DFT results

Calculations on Cl at the O position (2-fold site) in trigonal K3YV2O8 in P-3m1 (12.5% Cl doping) with PBE0 yield a calculated largest eigenvalue gap in the neighborhood of the Fermi level of 3.406 eV, a calculated HOMO-LUMO gap of 0.000 eV, a net spin magnetic moment per cell of 1 μ_B and a maximum spin magnetic moment on a single atom of 0.989 μ_B.

With HSE06 hybrid DFT, we obtain for vanadium at the Ti position (site 1 of 4) in rhombohedral ordered TiPtGe0.75Si0.25 in R3m (1/12 substitution) (remark: doubtful) a calculated largest eigenvalue gap in the neighborhood of the Fermi level of 1.118 eV.

Calculations on Hg at the Zn position in monoclinic Ca5ZnO6 in C2/m (1/4 substitution) with HSE06 hybrid DFT yield a calculated largest eigenvalue gap in the neighborhood of the Fermi level of 4.148 eV and a calculated HOMO-LUMO gap of 4.148 eV.

In the lab, undoped SnO2 (tetragonal, P42/mnm) shows a band gap of 3.6 eV. Calculations on Na at the Sn position in rutile SnO2 in P42/mnm (6.25% Na doping) with HSE06 hybrid DFT yield a calculated largest eigenvalue gap in the neighborhood of the Fermi level of 1.357 eV, a calculated HOMO-LUMO gap of 0.044 eV, a net spin magnetic moment per cell of 3 μ_B and a maximum spin magnetic moment on a single atom of 0.620 μ_B.

In experiments on undoped LuVO4 (I41/amd), the band gap is 3.87 eV (luminescence excitation spectra). Calculations on Ni at the vanadium position in zircon-type LuVO4 in I41/amd (1/6 substitution) with PBE0 (remark: doubtful) yield a calculated largest eigenvalue gap in the neighborhood of the Fermi level of 0.891 eV.

With r²SCANh, we obtain for Te at the Br position (next to 2 Ca) in monoclinic Rb2CaBr4 in C2/m (1/20 substitution) a calculated largest eigenvalue gap in the neighborhood of the Fermi level of 2.708 eV, a calculated HOMO-LUMO gap of 1.785 eV, a net spin magnetic moment per cell of 1 μ_B and a maximum spin magnetic moment on a single atom of 0.581 μ_B.

Calculations on a neutral H interstitial defect in trigonal CsKSeF6 in P312 (27-site supercell) with DSH yield a calculated largest eigenvalue gap in the neighborhood of the Fermi level of 7.714 eV, a calculated HOMO-LUMO gap of 7.714 eV, a net spin magnetic moment per cell of 1 μ_B and a maximum spin magnetic moment on a single atom of 0.386 μ_B.

Calculations on orthorhombic GaAl5PAs5 in Pmm2 with HSE06 hybrid DFT yield a calculated largest eigenvalue gap in the neighborhood of the Fermi level of 2.059 eV and a calculated HOMO-LUMO gap of 2.059 eV.